Calculated properties

We ran LAK on r²SCAN geometries on an O atom (of a hydroxyl; neighbours In at 2.22 Å (which has 5 O), In at 2.28 Å (6 O), In at 2.42 Å (5 O); H at 0.973 Å; 0.97 Å from the defect) at interstitial H (charge +1; as a hydroxyl; nearest metals In at 2.6 Å, In at 2.8 Å, In at 2.9 Å, In at 3.0 Å and Ga at 3.1 Å) in amorphous In-Ga-Zn oxide (In:Ga:Zn = 2:2:1) (remark: such values missed their lab check; a learned potential made the glass) and found that its NQCC C_Q for ¹⁷O is -5.95 MHz and its η (EFG) is 0.46.
We ran PBEsol on HSE06 geometries on zinc on the gallium site (ZnGa) in InGaZnO₄ [P2/m] (Ga and Zn ordered in rows, charge +1, spin 1, about Cs symmetry, nucleus: Zn with 5 O at 1.93 to 2.18 Å, part of the defect, 2.07 Å from the atom with the most spin) and found that its net unpaired spin inside the atomic Voronoi polyhedron is 0.051 electrons.
When CH₂C(O)CHC(CH)O on the (101̄1) surface of ruthenium is calculated with optB88-vdW//rev-vdW-DF2 (remark: the same calculation in rev-vdW-DF2 missed its lab check), the formation energy taking CH₄(g), H₂O(g) and H₂(g) as reference states is 4.11 eV.
We ran r2SCAN on a Si dangling bond (backed by three Si, a centre of the Pb family) with N in place of the Si near the interface of SiO₂ on (001) silicon (model 3) (at a depth of 0.9 Å in the Si from interface 1) (remark: one site in one model; shallow levels aren't counted) and found that its stable charge state throughout the Si band gap is 0.00 e.
We ran harmonic transition-state theory on r²SCAN+rVV10//rev-vdW-DF2 on the dissociation of MoF₅* into MoF₄* and F* on Si-terminated hexagonal MoSi₂(101̄1) (remark: the same calculation in rev-vdW-DF2 missed its lab check on barriers; the surface itself rearranges; it probably has a faster way to split; further bonds break past the saddle) and found that its lg(k_fwd/s⁻¹) at 200 °C is 9.9, its lg(k_fwd/s⁻¹) at 300 °C is 10.4, its lg(k_fwd/s⁻¹) at 400 °C is 10.8, its log10 of the reverse rate constant in s⁻¹ at 300 °C, per site at unit coverages is 7.1 and its base-10 logarithm of the reactive sticking coefficient at 300 °C is 0.0.
We ran r²SCAN-D4//ωB97X-D3(BJ) on gaseous RhCp(CO)2 (name: dicarbonyl(cyclopentadienyl)rhodium) (remark: not checked against measurements) and found that its ionisation energy (vertical) is 7.61 eV, its ionization energy (adiabatic) is 7.46 eV, its EA (adiabatic) is 0.77 eV and its vertical detachment energy of the anion is 1.44 eV.
When ZrCl adsorbed on Si-terminated ZrSi2(021) (axes c < a < b) is calculated with rev-vdW-DF2, the d(Zr_ads–Si_surf), shortest is 2.64 Å, the nearest-neighbour distance from adsorbate Zr to surface Zr is 3.12 Å and the intra-adsorbate Zr–Cl bond length is 2.36 Å.
We ran a collision-limit estimate on PBE0-D3(BJ) on the gas-phase reaction Y(acac)3 → Y(acac)2 + acac (acac: acetylacetonato) (remark: not checked against measurements; the functionals disagree widely) and found that its upper bound on log10(k∞/s⁻¹) at 200 °C is -32.5, its upper bound on log10(k∞/s⁻¹) at 300 °C is -23.2 and its upper bound on log10(k∞/s⁻¹) at 400 °C is -16.7.
When IrSi(201) [Pnma] (outer planes as cut: IrSi/IrSi/Ir/Si at depths of 0.0/1.0/1.2/1.6 Å, axes: 5.6 × 3.3 × 6.3 Å) is calculated with rev-vdW-DF2 (remark: not checked against measurements), the work function is 5.1 eV. In the lab, IrSi (Pnma) shows a work function of 5.08 eV (photoemission in UHV).
We ran rev-vdW-DF2//r²SCAN+rVV10 on the reaction O-SiPh(OMe)2* + H2O → O-Si(OH)(OMe)2* + C6H6 (co-reactant's ligand exchange; following O-H* + SiPh(OMe)3 → O-SiPh(OMe)2* + MeOH; the grafted Si is bonded to one O of the surface) on silanol-terminated SiO₂(101) in the α-cristobalite structure, αOH = 4.9 OH/nm² (single silanols only) (1.63 nm² supercell) (remark: r2SCAN+rVV10 missed its lab check on barriers) and found that its energy barrier measured from the adsorbed state is 2.02 eV, its transition state energy with respect to the isolated reactants is 1.35 eV and its Eb,rev referenced to the adsorbed products is 2.44 eV.
When O on C's site at the stacking fault (4,1) on (0001) in SiC [P63mc] (4H polytype, Zhdanov numbers counted towards the Si face, charge 0) is calculated with HSE06 on r²SCAN geometries (VASP) (remark: not checked against measurements; a lower structure may be missing), the stacking-fault segregation energy (site closest to the fault plane, bulk k-site reference, negative if favorable) is -0.170 eV.
When a C atom (bonded to 3 H and N) of intact adsorbed HNEtMe on Al₂O₃ (amorphous, 7.2 surface OH per nm²) (adsorbate coverage of 0.90 per nm²) is calculated with r²SCAN ΔSCF on r²SCAN+rVV10 geometries (remark: not checked against measurements; one small patch, and a learned potential made the glass; the surface is metastable, as it has a lower form), the core-level C 1s binding-energy shift (relative to C bonded to 3 H and N in gaseous HNEtMe) is 0.05 eV, the initial-state part of the C 1s shift (relative to C bonded to 3 H and N in gaseous HNEtMe) is 1.06 eV and the final-state (screening) part of the C 1s shift (relative to C bonded to 3 H and N in gaseous HNEtMe) is -1.01 eV.
We ran PBEsol + Boltzmann transport with a constant mean free path on β-Ta₂H (r2SCAN-relaxed structure, a < b < c) (remark: the same calculation in r2SCAN missed its lab check) and found that its Hall carrier density at 295 K from the absolute value of the average Hall coefficient is 3.62 ×10²² cm⁻³ and its μ_Hall/ℓ (T = 295 K, MFP ℓ in nm) is 1.95 cm² V⁻¹ s⁻¹.
We ran transition-state theory on HSE06-D3(BJ)//r²SCAN+rVV10 on bis(acetylacetonato)dioxomolybdenum adsorbed on a full inhibitor layer of acetylacetone (enol) (bound by Hacac + NH2* → C5H7O2* + NH3; 3.4 per nm²), less one molecule per cell, on amorphous Si₃N₄ surface with 4.3 NH₂ nm⁻² and 4.3 NH nm⁻² (at a gas pressure of 10 Pa, in a 1.16 nm² simulation cell) (remark: not checked against measurements; crowded by its periodic images; one patch of a glass that a learned potential made; the slab has a lower form; with estimated vibrations) and found that its base-10 logarithm of the equilibrium fractional coverage of the intact adsorbate at 250 °C, without reactions is -4.5.
We ran B2GP-PLYP-D3(BJ)//ωB97X-D3(BJ) on the gas-phase reaction e + CaBr → Br⁺ + Ca + 2e (remark: not checked against measurements) and found that its reaction threshold energy from thermochemistry at 0 K is 15.22 eV.
When interstitial H (charge 0; as H on metal; nearest metals Zn at 1.7 Å, Zn at 1.8 Å, Zn at 2.9 Å, Zn at 3.2 Å and Zn at 3.2 Å) in amorphous In-Zn oxide (In:Zn = 1:5) is calculated with LAK on r²SCAN geometries (remark: not checked against measurements; a learned potential made the glass; this form is never the stable one in HSE06), the overall ESR hyperfine broadening from In, Ga and H nuclei (standard deviation σ) is 11.2 mT, the RMS field spread σB of the whole In, Ga and H EPR hyperfine pattern about its center of gravity (largest single-nucleus contribution excluded) is 5.3 mT and the participation ratio P of the spin distribution (~150-atom cell, whole cell = 1) is 0.066.